First-principles data

SnGeSi10 in #8, +0.75% shear strain between [001] and [010]
functional: GFN1-xTB (tight binding)
strain energy: 0.167 meV/atom
shear component of the stress tensor: 0.314 GPa

Pb3Zr2TiO9 in #6
functional: HSEsol
calculated smallest valence-to-conduction band gap at the same k-point: 4.110 eV

ZrTa3Si4 in Pmm2
functional: DFT-PBEsol
density of states within about 0.2 eV of the Fermi energy: 0.446 states/eV per atom

LiBeAs in #129, +2.25% biaxial strain in the (110) plane
functional: DFT-PBEsol
calculated smallest valence-to-conduction band gap at the same k-point: 1.257 eV

YPtBi in F-43m, -0.8% uniaxial strain along [001]
functional: DFT-PBEsol
remark: without LO-TO splitting
highest optical phonon frequency at Γ: 167 1/cm

β-tridymite SiO2 in #194, -1.6% biaxial strain in the (10-10) plane
functional: DFT (r2SCAN)
remark: doubtful
directional harmonic mean hole mass ⟨1/mh*⟩⁻¹: 1.504 m0
strain energy: 6.949 meV/atom

beta-Zr in Im-3m
functional: AM05
density of states within about 0.2 eV of the Fermi energy: 1.823 states/eV per atom
mean Fermi velocity ⟨vF⟩: 4.024 10⁵ m/s

ordered Ge1.5Si1.5N4 in #9, +1.2% biaxial strain in the (001) plane
functional: DFT-PBE
lattice constant a: 8.149 Å
b-axis length: 14.07 Å
c lattice constant: 5.792 Å
ρ_calc: 4.142 g/cm^3
mean nearest-neighbour distance: 1.780 Å
shortest bond length from N to its first coordination sphere: 1.745 Å

AgCu2Sn in #216
functional: optB88-vdW
cell volume per atom: 16.7 Å3/atom

ordered InP0.5As0.5 in #115
functional: revTPSS
calculated smallest valence-to-conduction band gap at the same k-point: 0.197 eV

wolframite-type MgWO4 in P2/c, -1% biaxial strain in the (010) plane
functional: DFT (r2SCAN)
calculated smallest valence-to-conduction band gap at the same k-point: 3.768 eV
measured: unstrained MgWO4 (wolframite, P2/c): band gap = 4.06 eV (direct, optical absorption)

Pt3S2Se4 in C2/m
functional: rev-vdW-DF2
lattice constant a: 12.01 Å
b-axis length: 3.708 Å
c lattice constant: 8.181 Å
ρ_calc: 8.852 g/cm^3
mean nearest-neighbour distance: 2.463 Å
cell angle beta (conventional cell): 96.14 degrees

Ba2ZrTiO6 in #123, +2% uniaxial strain along [001], other dimensions held
functional: DFT (r2SCAN)
remark: doubtful
directional harmonic mean hole mass ⟨1/mh*⟩⁻¹: 1.338 m0

LiGaGe in #186, -1% biaxial strain in the (0001) plane
functional: rSCAN
strain energy: 1.908 meV/atom
average in-plane stress (tensile positive): -1.827 GPa

BaNi2As2 in #12, +0.8% biaxial strain in the (001) plane
functional: DFT-PBEsol
calculated energy band gap: 0.00 eV
measured: unstrained BaNi2As2 (C2/m): band gap = 0 eV (a metal, no gap)

GeSiN2O in Cm
functional: SevenNet-0 (machine-learned potential)
cell volume per atom: 13.3 Å3/atom

rock-salt ScN in Fm-3m, +3% biaxial strain in the (111) plane, other dimensions held
functional: DFT-PBE
strain energy: 30.05 meV/atom
average in-plane stress (tensile positive): 13.36 GPa

beta-CoAl, at 20 GPa
functional: DFT (r2SCAN)
cell volume per atom: 10.4 Å3/atom

Zr3SnS8, 2D sheet
functional: SevenNet-l3i5 (machine-learned potential)
average in-plane Young's modulus Y2D: 54.08 N/m

NbWAl10 in #149, +1.5% biaxial strain in the (0001) plane, other dimensions held
functional: DFT-PBE
strain energy: 5.819 meV/atom
average in-plane stress (tensile positive): 3.734 GPa

Co2Cu3Al3 in #187, on the lattice of Ir2Cu3Al3
functional: DFT-PBEsol
total magnetic moment per atom: 0.00 μ_B/atom

ordered Sc0.6Al0.4N in #71, +4.5% shear strain between [100] and [001]
functional: DFT-PBE
effective mass of electrons: 0.38 m0

ZrS2, 2D sheet
functional: PET-MAD-S 1.6 (machine-learned potential)
average in-plane Young's modulus Y2D: 73.63 N/m

BaPbHf2O6 in P4/mmm, -4.5% biaxial strain in the (001) plane
functional: DFT-PBEsol
strain component in the direction normal to (001): 2.644 %

Ta2WMo3C6 in #8, +1.5% uniaxial strain along [001]
functional: DFT-PBE
density of states within about 0.4 eV of the Fermi energy: 0.464 states/eV per atom
strain energy: 2.348 meV/atom
longitudinal stress in uniaxial tension (+) or compression (−): 5.245 GPa

AgInOSe in #25
functional: MACE-MPA-0 (machine-learned potential)
remark: doubtful: it includes the strain energy of another functional's geometry
ΔHf: -0.32 eV atom⁻¹

SnS in #62, -0.8% biaxial strain in the (010) plane
functional: DFT-PBEsol
lowest ω_opt(Γ) (< 0 if imaginary): 39.93 1/cm

YRh3C in Pm-3m, +3% uniaxial strain along [111], other dimensions held
functional: r2SCAN+D3(BJ)
remark: without LO-TO splitting
highest optical phonon frequency at Γ: 302 1/cm

Hf3SnO8 in #38
functional: DFT (r2SCAN)
calculated smallest valence-to-conduction band gap at the same k-point: 3.750 eV

MgZnO2 in P3m1, +2.4% biaxial strain in the (0001) plane, other dimensions held
functional: HSE06@PBE
calculated smallest valence-to-conduction band gap at the same k-point: 3.307 eV
measured: MgZnO2 (alloy, P63mc): band gap = 4.5 eV (film)

Co4GaGe3 in #146, +2% biaxial strain in the (11-20) plane, other dimensions held
functional: DFT-PBEsol
mean nearest-neighbour distance: 2.370 Å
shortest bond length from Ga to its first coordination sphere: 2.427 Å
distance from gallium to the furthest atom in its first coordination sphere: 2.881 Å

LiNbO3 in C2/m, +0.8% uniaxial strain along [100]
functional: DFT-PBEsol
calculated smallest valence-to-conduction band gap at the same k-point: 3.706 eV
measured: unstrained LiNbO3 (R3c): smallest direct gap = 3.8 eV (single crystal, optical absorption)